First-principles data

In the lab, unstrained BaCdAsF (P4/nmm) shows a = 4.401 Å (powder). We ran GGA-PBEsol on BaCdAsF (space group P4/nmm) (+1.5% uniaxial strain along [001]) and found that its lattice parameter along the a axis is 4.369 Å, its unit cell dimension c is 9.594 Å, its ρ_calc is 6.231 g/cc, its mean nearest-neighbour (NN) spacing is 2.708 Å, its shortest Ba–neighbor distance in the first coordination shell is 2.646 Å and its longest center-to-vertex distance in the Ba coordination polyhedron is 2.646 Å.
In experiments on LaFeO3 (orthorhombic perovskite, Pnma), the saturation moment per atom is 0.0088 μB (single crystal, in a saturating field, weak ferromagnetic moment of canted antiferromagnet). We ran SOGGA on LaFeO₃ (space group R3̄c) and found that its total magnetic moment per atom is 0.6 μB per atom.
We ran HSE on Nb₂MoO₈ (space group Cmm2) (-2.4% uniaxial strain along [010]) and found that its calculated lowest direct band-gap energy E_dir is 3.176 eV, its strain energy per atom is 7.866 meV per atom and its uniaxial stress (tension positive) is -7.377 GPa.
When La₄GeAsSe₂ (space group Imma) (Imma order with 62% unlike pairs) is calculated with r²SCAN, the ρ_calc is 6.055 g/cc, the mean nearest-neighbour (NN) spacing is 3.062 Å, the lattice parameter along the a axis is 8.742 Å, the b lattice parameter is 12.37 Å and the unit cell dimension c is 8.738 Å.
When Fe2Pt3Ni2 (space group C2/m) is calculated with HSE, the total magnetic moment per atom is 1.4 μB per atom.
When Ag2Cd2InGa (space group Pm) (+2.4% biaxial strain in the (001) plane) is calculated with SCAN+rVV10, the density of states N(E) averaged over approximately E_F ± 0.2 eV is 0.316 states/eV per atom.
When MnNi₇ (space group P6̄m2) is calculated with PET-OMat-S (machine-learned potential), the Voigt–Reuss–Hill shear modulus is 79.52 GPa, the VRH Young's modulus is 207.7 GPa, the C11 is 304.7 GPa, the C12 is 134.4 GPa, the C13 is 99.72 GPa and the C33 is 328.3 GPa.
We ran PET-OMat-S (machine-learned potential) on LaCuAg₃Si₂ (space group Amm2) (-1.5% biaxial strain in the (001) plane) and found that its mean atomic volume is 18 Å^3/atom.
We ran TASK on Ga₄Al₃P₂As₅ (space group Imm2) and found that its hole effective mass (harmonic mean over directions) is 0.249 mₑ.
When XeF₄ (space group I4/m) (at 2 GPa) is calculated with r2SCAN+D3(BJ), the mean atomic volume is 14 Å^3/atom.
When Cd3GeS3Te (space group Amm2) is calculated with DD-r2SCANH, the calculated energy gap is 1.6 eV.
We ran r²SCAN on Au₂In₂Sn (space group P3̄m1) and found that its mean atomic volume is 24 Å^3/atom.